DFT results

crystal; space group; system; method; remark; result; lab value
θ-Ni2Si; P63/mmc; -; GGA-PBEsol; -; average volume per atom 11 Å3/atom; volume 10.51 Å³/atom (diffraction)
tetragonal CoAl3; P4/mmm; -; MEAM (force field); without LO-TO splitting; top zone-centre optical mode 337 cm⁻¹; -
cubic perovskite CsCdF3; Pm-3m; +1% biaxial strain in the (001) plane; r²SCAN; -; average volume per atom 18 Å3/atom; -
rhombohedral Li4PtPdF12; R-3m; -; GGA-PBE; -; "D_calc 3.595 g/cm^3; average nearest-neighbor distance 1.972 Å; unit-cell parameter a 5.520 Å; unit-cell edge length c 29.26 Å; ⟨d⟩ from the Li site to its 12 NNs 2.721 Å"; -
tetragonal YNbO4; P-4m2; under 12 GPa; HSE06@PBE; -; computed band gap 3.7 eV; YNbO4 (C2/c) at ambient pressure: band gap 4.1 eV (powder, absorption edge and luminescence excitation)
trigonal PbSiCl6; P312; shear strain of +0.75% between the [11-20] and [0001] directions; HSE06@PBE; -; computed band gap 4.5 eV; -
cubic CdIn2S4; Fd-3m; -; r²SCAN; doubtful: it includes the strain energy of another functional's geometry; heat of formation -0.8 eV atom⁻¹; -
tetragonal Sr3Zr2SnO9; P4/mmm; -; rigid-ion Morse (force field); without LO-TO splitting; top zone-centre optical mode 901 cm⁻¹; -
rhombohedral LaTiAl2O6; R32; at the lattice parameters of LaYAl2O6; GGA-PBE; -; "average nearest-neighbor distance 1.993 Å; ⟨d⟩ from the Ti site to its 3 NNs 2.068 Å"; -
CuAl; Pm-3m; on the lattice of NiAl; EAM (force field); -; bulk elastic modulus 73 GPa; -
Sb2SiWO8; Pm; -; rev-vdW-DF2; -; computed band gap 2.0 eV; -
trigonal InBNP; P3m1; (0001)-plane biaxial strain: -2.4%; GGA-PBEsol; -; "E(ε) − E(0) 16.25 meV per atom; mean in-plane stress (negative in compression) -8.108 GPa"; -
monoclinic ZrTi2Ni2Si3; Pm; -; vdW-DF; -; computed band gap 0.0 eV; -
trigonal TiPd3Al2; P-3m1; -; GGA-PBEsol; -; "D_calc 8.024 g/cm^3; average nearest-neighbor distance 2.648 Å; unit-cell parameter a 4.349 Å; unit-cell edge length c 5.321 Å; mean radius of the first coordination shell around the palladium site 2.796 Å"; -
trigonal Zn3In2S6; P3m1; -; PBE+D3(BJ); -; "unit-cell parameter a 3.864 Å; unit-cell edge length c 18.15 Å; D_calc 4.374 g/cm^3; average nearest-neighbor distance 2.375 Å; shortest center-to-vertex distance in the In coordination polyhedron 2.460 Å; longest In–X distance (X = first-shell neighbor) 2.666 Å"; "a = 3.87, c = 18.9 Å (diffraction); Zn3In2S6 (hexagonal): density 4.23 g/cm³"
monoclinic Lu2TaNbO8; P2; -; MACE-MPA-0+D3(BJ) (machine-learned potential); -; average volume per atom 12 Å3/atom; -
Cd; Fm-3m; at 8 GPa; MACE-MPA-0 (machine-learned potential); -; "G_H 13.86 GPa; modulus of elasticity (Hill average) 39.48 GPa; stiffness matrix element C11 115.3 GPa; stiffness matrix element C12 73.24 GPa; stiffness matrix element C44 10.41 GPa"; "Cd (P63/mmc) at ambient pressure: shear modulus 23 GPa; Cd (hcp, P63/mmc) at ambient pressure: Young's modulus 64 GPa"
monoclinic SnWO5; Pm; (001)-plane biaxial strain: -1%; GGA-PBEsol; doubtful; orientationally averaged effective hole mass (harmonic average) 2.086 m0; -
trigonal HfGe2SiO8; P3; (0001)-plane biaxial strain: +2.4%; GGA-PBEsol; -; electron effective mass 0.86 m0; -
orthorhombic SiO2; Ima2; (001)-plane biaxial strain: +2%; CHGNet 0.3.0 (machine-learned potential); -; "E(ε) − E(0) 5.114 meV per atom; mean in-plane stress (negative in compression) 2.144 GPa"; -
cubic Fe; Fm-3m; -; r²SCAN; doubtful; "density of states within about 0.2 eV of the Fermi energy 1.595 states/eV per atom; avg. Fermi velocity v_F 3.763 10⁵ m/s"; -
Ni2In-type MnPtGa; -; -; AM05; -; magnetic moment 1.2 μB per atom; saturation moment per atom 1.1 μB (single crystal, 2 K, SQUID-VSM magnetometry)
tetragonal TaGe2; I4/mmm; -; rev-vdW-DF2; -; "density of states within about 0.2 eV of the Fermi energy 0.292 states/eV per atom; avg. Fermi velocity v_F 7.700 10⁵ m/s"; -
rock-salt PbTe; Fm-3m; -; GW (G0W0 from PBEsol); -; computed band gap 1.1 eV; band gap 0.29 eV (NaCl type, at L)